Calculated properties

| Compound | Symmetry | System | Functional | Remark | Result | experiment |
|---|---|---|---|---|---|---|
| SnTlF$_{3}$ | Pm$\bar{3}$m, no. 221 | - | DFT-PBEsol | - | density 6.355 g/cm^3; average nearest-neighbour interatomic distance 2.507 Å; cell parameter a 4.631 Å; average Tl-site bond length (12 nearest neighbors) 3.275 Å | - |
| Co$_{2}$NiO$_{4}$ | Fd$\bar{3}$m, no. 227 | - | DFT-PBEsol | - | net magnetization 0.3 μB/atom | saturation moment per atom = 0.214 μB (spinel, 0 K) |
| SnCdS$_{2}$ | P4mm, no. 99 | - | DFT (LDA) | - | cell volume per atom 22 Å³ per atom | - |
| TiO$_{2}$ | P3$_{2}$21, no. 154 | +1.6% (0001) biaxial strain, out-of-plane dimension fixed | Buckingham (force field) | - | E$_{strain}$ 5.150 meV atom⁻¹; half-trace of the in-plane stress tensor (compression negative) 2.343 GPa | - |
| LiLaCdP2 | Pmmm | - | DFT-PBEsol | - | bulk elastic modulus 70 GPa | - |
| ZrTa3Si4 | Pmm2 | - | DFT-PBE | - | cell volume per atom 17 Å³ per atom | - |
| CoCa$_{3}$Si$_{2}$O$_{8}$ | C2/c, no. 15 | - | DFT-r2SCAN | - | net magnetization 0.2 μB/atom | - |
| RhRu$_{2}$YSi$_{2}$ | Cmmm, no. 65 | - | DFT-PBEsol | - | longest Si–neighbour distance in the first coordination sphere 2.414 Å | - |
| Zn2GeSiN4 | P21 | +1% biaxial strain in the (001) plane, other dimensions held | HSE06@PBE | - | calculated smallest direct gap 4.174 eV | - |
| Si$_{4}$Ge$_{3}$C | P$\bar{4}$3m, no. 215 | - | revPBE | - | cell volume per atom 19 Å³ per atom | - |
| ZrCs$_{2}$F$_{4}$Br$_{2}$ | P4/mmm, no. 123 | - | DFT-PBE | - | cell parameter a 4.518 Å; unit-cell edge length c 12.34 Å; density 3.910 g/cm^3; average nearest-neighbour interatomic distance 2.630 Å | - |
| MnHfSr$_{2}$O$_{6}$ | P4/mmm, no. 123 | uniaxially strained by -3% along [001], zero transverse strain | DFT-PBEsol | not the ground state; doubtful | DOS near E$_{F}$ (about ±0.2 eV) 0.197 states/eV per atom; DOS spin polarization near E$_{F}$ 95.87 % | - |
| fcc Ag | - | - | GFN1-xTB (tight binding) | - | cell volume per atom 19 Å³ per atom | volume = 17.06 Å³/atom (diffraction) |
| Mg$_{4}$GeSnO$_{8}$ | P2/m, no. 10 | lattice fixed to that of Mg$_{4}$HfSnO$_{8}$ | DFT-PBEsol | without LO-TO splitting | ω$_{max}$(Γ) 652 cm-1 | - |
| SnMn$_{6}$GeC$_{2}$ | P4/mmm, no. 123 | +1% strain applied along the [001] axis | DFT-PBE | - | mean transverse strain ε$_{trans}$ -0.191 % | - |
| cubic perovskite TiCaO$_{3}$ | - | at 6 GPa | rigid-ion Morse (force field) | without LO-TO splitting | ω$_{max}$(Γ) 792 cm-1 | - |
| MoSTe | - | atomically thin sheet, in-plane ε$_{xx}$ = ε$_{yy}$ = +2% | AM05 | without LO-TO splitting | ω$_{max}$(Γ) 403 cm-1 | - |
| Al$_{3}$PAs$_{2}$ | I$\bar{4}$m2, no. 119 | -0.75% strain applied along the [100] axis | DFT-PBE | - | cell volume per atom 22 Å³ per atom | - |
| bismuth aluminum oxide Bi3AlO6 | R3 | (0001) biaxial strain, ε = -1.5% | PET-OMAD-S+D3(BJ) (machine-learned potential) | - | cell volume per atom 13 Å³ per atom | - |
| WHfS$_{5}$ | I4mm, no. 107 | at 1 GPa | DFT-PBE | - | cell volume per atom 34 Å³ per atom | - |
| Co$_{6}$MgGe$_{3}$Si$_{3}$ | P$\bar{6}$m2, no. 187 | at 3 GPa | DFT-PBE | - | DOS near E$_{F}$ (about ±0.4 eV) 0.520 states/eV per atom | - |
| NaRbO$_{8}$Br$_{2}$ | R3m, no. 160 | - | PBE+D3(BJ) | - | CBM effective mass 0.70 m_0 | - |
| GeSi$_{5}$C$_{6}$ | P3m1, no. 156 | at 2 GPa | DFT-PBE | - | cell parameter a 3.111 Å; unit-cell edge length c 15.27 Å; density 3.697 g/cm^3; average nearest-neighbour interatomic distance 1.897 Å; shortest center-to-vertex distance in the Ge coordination polyhedron 1.931 Å; longest Ge–neighbour distance in the first coordination sphere 1.996 Å | - |
| orthorhombic tridymite (SiO$_{2}$) | C222$_{1}$, no. 20 | - | non-SCC DFTB (tight binding) | - | cell volume per atom 14 Å³ per atom | volume = 15.08 Å³/atom (diffraction) |
| Ruddlesden-Popper SnBa$_{2}$O$_{4}$ | - | biaxially strained by -2.4% in the (001) plane | vdW-DF-C09 | - | E$_{strain}$ 13.42 meV atom⁻¹; half-trace of the in-plane stress tensor (compression negative) -5.741 GPa | - |
| TiHfSi$_{2}$ | P2$_{1}$/m, no. 11 | -0.8% strain applied along the [100] axis | optB88-vdW | - | DOS near E$_{F}$ (about ±0.2 eV) 0.282 states/eV per atom | - |
| VNb | Cmmm, no. 65 | biaxially strained by -1.2% in the (010) plane | MACE-MPA-0 (machine-learned potential) | - | min. optical phonon freq. at Γ (imag. as negative) 172.4 cm-1 | - |
| GaIn$_{7}$TeSe$_{7}$ | P3m1, no. 156 | - | vdW-DF-cx | doubtful: the gap is so narrow that the bands may be crossed or inverted | calculated band gap 0.1 eV | - |
| SnSi$_{2}$O$_{6}$ | C2, no. 5 | biaxially strained by -1.5% in the (001) plane | rigid-ion Morse (force field) | - | cell volume per atom 14 Å³ per atom | - |
| Ag2ClBr | P4/nmm | - | revPBE | - | ΔH$_{f}$ -0.4 eV per atom | - |
| Sb2POI | P4/nmm | - | SevenNet-0 (machine-learned potential) | - | ΔH$_{f}$ -0.5 eV per atom | - |
| bcc Fe | Im-3m | - | DFT-PBEsol | - | DOS near E$_{F}$ (about ±0.2 eV) 0.948 states/eV per atom; average electron speed at the Fermi level 4.152 10⁵ m/s; DOS spin polarization near E$_{F}$ 44.59 %; G$_{H}$ 102.1 GPa; aggregate Young's modulus Y (VRH) 264.8 GPa; C$_{11}$ 316.6 GPa | shear modulus = 81.6 GPa (293 K), Young's modulus = 210 GPa (99% Fe), C11 = 237 GPa (α, bcc, single crystal, 298 K) |